Benchmark for CsSe4 (Pbcm)

Volume: calculated: r2SCAN+rVV10 32.85 Å³/atom | experiment: 33.06 Å³/atom (diffraction)